Simulation summary

Compound; Symmetry; Method; Volume per atom [Å3/atom]; measured
rhombohedral cadmium monosulfide; R3m; DFT-PBEsol; 24.7; CdS (F-43m): volume = 24.81 Å³/atom (diffraction)